Al<sub>3</sub>B<sub>2</sub>Fe<sub>5</sub> (P4/mbm)
functional: r2SCAN
density: 5.90 g/cm³
energy above competing phases: 114 meV/atom
cohesive energy: 4.81 eV/atom
states at Fermi level: 0.43 per eV per atom

BFe<sub>4</sub>Sn<sub>2</sub> (I4/mcm)
functional: r2SCAN
density: 7.81 g/cm³
cohesive energy: 4.48 eV/atom
states at Fermi level: 0.517 per eV per atom

AgC2O2 (P21/c)
functional: r2SCAN+rVV10
bulk modulus: 43 GPa

As<sub>4</sub>C<sub>6</sub>Zr<sub>9</sub> (P-3m1)
functional: r2SCAN
bulk modulus: 176 GPa

V4AlC3 MAX phase (P63/mmc)
functional: r2SCAN
shear modulus: 178 GPa
Young's modulus: 425 GPa

Ba4Mo3Se7 (Fm-3m)
functional: r2SCAN
density: 5.58 g/cm³
energy above competing phases: 131 meV/atom
cohesive energy: 4.54 eV/atom

Ba<sub>2</sub>GeO<sub>6</sub>Pd (Fm-3m)
functional: r2SCAN+rVV10
volume: 12.5 Å³ per atom

Mg<sub>2</sub>O<sub>4</sub>V (I4<sub>1</sub>/amd)
functional: r2SCAN+U
shear modulus: 54 GPa
Young's modulus: 146 GPa

CO<sub>2</sub> (carbon dioxide) (R-3m)
functional: DD-RSH-CAM
theoretical band gap: 12.20 eV

Ca<sub>5</sub>Ga<sub>18</sub>La<sub>6</sub>O<sub>6</sub>S<sub>36</sub>Se (P1)
functional: HSE06
theoretical band gap: 3.13 eV

Mg<sub>6</sub>O<sub>20</sub>Sn<sub>7</sub> (P-1)
functional: NEVPT2
energy of Ni²⁺'s ³T2 band: 0.90 eV
energy of Ni²⁺'s ³T1(F) band: 1.53 eV
energy of Ni²⁺'s ³T1(P) band: 3.17 eV

InMnNi<sub>2</sub> (Fm-3m)
functional: r2SCAN
formation energy: -0.21 eV per atom
lab value: formation enthalpy -98 kJ/mol (give or take 0.021, by direct reaction calorimetry)

HgCdAs4 (Pc)
functional: r2SCAN+rVV10
density: 6.28 g/cm³
energy above competing phases: 40 meV/atom
cohesive energy: 2.41 eV/atom

sulvanite Cu3VS4 (P-43m), (100) surface
functional: r2SCAN
surface energy: 0.56 J/m²

ordered Rb<sub>0.25</sub>Na<sub>0.25</sub>Li<sub>1.5</sub>Si<sub>2</sub>O<sub>5</sub> (P2/m)
functional: r2SCAN+rVV10
formation energy: -2.82 eV per atom

LiSi<sub>2</sub>Y<sub>4</sub>Zn (I4/mcm)
functional: r2SCAN
volume: 23.7 Å³ per atom

CoPTb (P6<sub>3</sub>/mmc), (10-12) slab, no spin
functional: r2SCAN
surface energy: 1.43 J/m²

LiO<sub>4</sub>PtRh (Imma)
functional: DD-RSH-CAM with spin-orbit coupling
theoretical excess of the least direct gap over the band gap by DD-RSH-CAM: 0.00 eV

AlTaWO6 (Cmmm)
functional: r2SCAN+rVV10
density: 8.57 g/cm³
energy above competing phases: 73 meV/atom
cohesive energy: 6.99 eV/atom

Ge<sub>16</sub>Hf<sub>15</sub>Mo (Cm)
functional: r2SCAN
remark: the magnetic order is undecided
magnetic moment: 0.01 μB per atom

Zr2TiSi4SbSe (Amm2)
functional: r2SCAN
magnetic moment: 0.00 μB per atom

ClGdI<sub>8</sub>O<sub>23</sub>Sn (P1)
functional: r2SCAN+rVV10
density: 5.08 g/cm³
energy above competing phases: 45 meV/atom
cohesive energy: 3.24 eV/atom

L12 TiAl3 (Pm-3m)
functional: r2SCAN
root-mean-square Fermi velocity: 6.37 10⁵ m/s
plasma frequency along a: 6.05 eV
plasma frequency along b: 6.05 eV
plasma frequency along c: 6.05 eV

ordered LaCuTe<sub>1.5</sub>Se<sub>0.5</sub> (P2<sub>1</sub>)
functional: r2SCAN+rVV10
bulk modulus: 54 GPa